{"compound": "Hf₂IrPd intermetallic", "space_group": "C2/m", "method": "SevenNet-0 (machine-learned potential)", "lowest optical phonon at the zone centre (negative if imaginary) [cm⁻¹]": 61.00}
{"compound": "titanium aluminum tantalum carbide (TiAlTa₂C₄)", "space_group": "P2/m", "system": "Ti_Al×, 32-atom cell", "method": "rev-vdW-DF2", "density of states within about 0.4 eV of the Fermi level [states/eV per atom]": 0.246}
{"compound": "gallium telluride (Ga₂Te₅)", "space_group": "C2/m", "system": "V_Te× (4-fold site), 35-atom cell", "method": "r2SCAN+D3(BJ)", "mean outward shift of the defect site's first shell of neighbours [Å]": -0.241, "largest shift of a host atom [Å]": 0.246}
{"compound": "HfZrTiNi intermetallic", "space_group": "I4/mmm", "method": "DFT-r2SCAN", "formation energy [eV per atom]": -0.17}
{"compound": "FeZn₆ intermetallic", "space_group": "Fm3̄m", "method": "OFR2", "density of states within about 0.4 eV of the Fermi level [states/eV per atom]": 0.294, "spin polarisation near the Fermi level [%]": 22.16, "largest spin moment on one atom [μB]": 1.533}
{"compound": "SrTeO₄", "space_group": "C2/c", "method": "SevenNet-0 (machine-learned potential)", "volume [Å³ per atom]": 15.0, "expt.": "SrTeO4 (Pbcn): volume = 15.40 Å³/atom (295 K, diffraction)"}
{"compound": "potassium indium bromide (K₄InBr₅)", "space_group": "I4/m", "system": "(0 0 1) slab, 13.1 Å film", "method": "MS-B86bl", "electron affinity [eV]": 1.19}
{"compound": "LaCrOSe₂", "space_group": "C2/m", "system": "Co_Cr (12-fold site), 1 in 6", "method": "MS-PBEl", "density of states within about 0.4 eV of the Fermi level [states/eV per atom]": 0.077, "spin polarisation near the Fermi level [%]": 51.07, "net spin moment of the cell [μB]": 15.22, "largest spin moment on one atom [μB]": 2.998}
{"compound": "double perovskite MgLa₂IrO₆(0 1 0)", "system": "11.2 Å film", "method": "DFT-r2SCAN", "mean distance to the nearest neighbour [Å]": 2.065, "distance between the film's outermost nuclei [Å]": 10.44, "shortest distance between two atoms [Å]": 1.912}
{"compound": "RbNiBr3", "space_group": "P63/mmc", "system": "(10-10) surface, 12.5 Å film", "method": "DFT-HSE06", "remark": "not the ground state", "largest spin moment on one atom [μB]": 1.647}
{"compound": "GeSi₃(1 1 0)", "space_group": "I4̄2d", "system": "7.8 Å film, hydrogen-capped", "method": "DFT-HSE06", "calculated band gap [eV]": 1.82}
{"compound": "Cu3Au-type Pt₃In", "system": "Cu_Pt, 1 in 24", "method": "DFT-r2SCAN", "density of states within about 0.4 eV of the Fermi level [states/eV per atom]": 0.633}
{"compound": "copper mercury indium sulfide (CuHg₂InS₄)", "space_group": "Pmn2₁", "system": "Ge_In, 1 in 4", "method": "DFT-HSE06", "remark": "doubtful: it includes the strain energy of another functional's geometry", "substitution energy [eV]": 2.01}
{"compound": "Ag3Ga2AlSeS5", "space_group": "P1", "method": "DFT-r2SCAN", "hole mass (harmonic mean over directions) [m_e]": 0.616, "energy of mixing from Ag3Ga2AlSe6 and Ag3Ga2AlS6 in the I-4 structure [meV/atom]": 4.895}
{"compound": "tantalum tungsten selenide (Ta₄WSe₁₀)", "system": "2D form", "method": "r2SCAN+SOC", "density of states within about 0.4 eV of the Fermi level [states/eV per atom]": 0.410}
{"compound": "SrPt4Ga2", "space_group": "P42/mnm", "method": "DFT-HSE06", "remark": "doubtful: it includes the strain energy of another functional's geometry", "formation energy [eV per atom]": -0.86}
{"compound": "ScRhGaAl₄ intermetallic", "space_group": "P4/mmm", "system": "V_Rh×, 28-atom cell, from the pure elements", "method": "DFT-r2SCAN", "formation energy [eV]": 3.93}
{"compound": "zinc bismuth oxide (ZnBi₂O₆)", "space_group": "P3̄1m", "system": "(112̄0) slab, 10.9 Å film", "method": "optPBE-vdW", "electron affinity [eV]": 7.16}
{"compound": "Hg₇Se₂Te₅", "space_group": "Cm", "method": "vdW-DF-cx", "remark": "doubtful: it includes the strain energy of another functional's geometry", "formation energy [eV per atom]": -0.07}
{"compound": "zinc-blende AlP", "space_group": "F-43m", "method": "DFT-HSE06", "calculated widest gap near the Fermi level [eV]": 2.283, "calculated gap between filled and empty levels [eV]": 2.283, "expt.": "band gap = 2.43 eV"}
{"compound": "Ag₂Sn intermetallic", "space_group": "P6̄2m", "method": "DFT (LDA)", "density of states within about 0.4 eV of the Fermi level [states/eV per atom]": 0.311}
{"compound": "CuAgZnZrSe₄", "space_group": "C2", "method": "DFT-PBEsol", "density [g/cm³]": 5.586, "mean distance to the nearest neighbour [Å]": 2.444, "mean distance from Cu to its 4 nearest neighbours [Å]": 2.389, "mean distance from Ag to its 4 nearest neighbours [Å]": 2.599}
{"compound": "magnesium cadmium sulfide (MgCdS₂)", "space_group": "R3m", "system": "(112̄0) slab, 8.1 Å film", "method": "DFT-HSE06", "surface energy [J/m²]": 0.49}
{"compound": "Au4Ag2CdSn2", "space_group": "Cm", "method": "BEEF-vdW", "density of states within about 0.4 eV of the Fermi level [states/eV per atom]": 0.331}
{"compound": "TiPtS₂Se₂", "space_group": "Pm", "system": "Sb_Se (next to 1 Pt and 2 Ti), 1 in 8", "method": "DFT-HSE06", "calculated gap between filled and empty levels [eV]": 0.000}
{"compound": "Ni₂In₃ intermetallic", "space_group": "P3̄m1", "system": "Cr_In (11-fold site), 1 in 18", "method": "r2SCAN+rVV10", "substitution energy [eV]": 1.06}
{"compound": "Au3In2Bi2", "space_group": "C2/m", "method": "SG4", "density of states within about 0.2 eV of the Fermi level [states/eV per atom]": 0.411}
{"compound": "calcium manganese fluoride (CaMnF₅)", "space_group": "C2/c", "system": "Sn_Mn, 1 in 4", "method": "DFT-r2SCAN", "remark": "not the ground state", "calculated widest gap near the Fermi level [eV]": 1.595, "calculated gap between filled and empty levels [eV]": 0.000}
{"compound": "NaCu4Se3S", "space_group": "P3m1", "method": "DFT-r2SCAN", "density [g/cm³]": 5.381, "mean distance to the nearest neighbour [Å]": 2.404, "lattice constant a [Å]": 3.951, "lattice constant c [Å]": 12.47, "mean distance from S to its 4 nearest neighbours [Å]": 2.341, "mean distance from Se to its 4 nearest neighbours [Å]": 2.368}
{"compound": "AlB2-type YB₂", "system": "Cd_Y, 1 in 8", "method": "SG4", "remark": "doubtful: it includes the strain energy of another functional's geometry", "substitution energy [eV]": 2.92}
{"compound": "Sr₄Cu₄ScAl₃N₄", "space_group": "I4mm", "method": "DFT-r2SCAN", "formation energy [eV per atom]": -0.58}
{"compound": "scandium niobium oxide (ScNbO₄)", "space_group": "Cmcm", "method": "DFT-r2SCAN", "mean electron effective mass [electron masses]": 0.88}